Simulation summary

compound; space group; system; method; remark; result; observed
SiSn; I-4m2; at 4 GPa; r²SCAN; -; "unit cell dimension a 5.245 Å; c 2.982 Å; mass per unit volume 5.943 g/cm3; average nearest-neighbor distance ⟨dNN⟩ 2.726 Å; shortest center-to-vertex distance in the Si coordination polyhedron 2.726 Å; longest Si bond length in the first coordination shell 2.982 Å"; -
NbTe₄W; -; 2D sheet, +3% equibiaxial in-plane strain; PET-OMat-S (machine-learned potential); -; "E_strained − E_unstrained 14.71 meV atom⁻¹; average in-plane stress (tensile positive) 2.044 N/m"; -
ordered InSb₀.₂₅As₀.₇₅; #215; -; PET-OMat-S+D3(BJ) (machine-learned potential); -; ΔEf -0.1 eV/atom; -
Ag₄COTe₆; #189; -; SevenNet-0 (machine-learned potential); -; V/N 26 A^3/atom; -
ordered Sn₀.₅Si₀.₅O₂; #216; constrained to the GeSiO₄ lattice; GGA-PBEsol; -; effective mass of electrons 0.59 m_e; -
wurtzite ZnO; P63mc; -0.5% uniaxial strain along [11-20]; r²SCAN; -; calculated minimum direct band gap 1.255 eV; unstrained ZnO (P63mc): band gap 3.37 eV (powder, 10 K, photoluminescence)
Ge₂N₂O; #44; -; r²SCAN; -; calculated minimum direct band gap 3.326 eV; -
HgZnSeTe; R3m; -1% biaxial strain in the (10-10) plane; Stillinger-Weber (force field); -; lowest Γ-point phonon frequency excluding acoustic modes (imaginary reported as negative) 57.23 1/cm; -
Hf₂NiPtSn₂; #160; (0001) in-plane biaxial strain of +1.5%; GGA-PBEsol; -; V/N 20 A^3/atom; -
CdKSb; #129; uniaxially strained by +1.5% along [110]; GGA-PBEsol; without LO-TO splitting; ω_max(Γ) 142 1/cm; -
ordered Ga₀.₅Al₀.₅N; #156; (11-20) in-plane biaxial strain of -1%; PBE+D3; without LO-TO splitting; ω_max(Γ) 715 1/cm; -
ordered CoGe₀.₅Si₀.₅; #4; shear strain of +0.75% between the [010] and [001] directions; WC; -; calculated electronic band gap 0.0 eV; -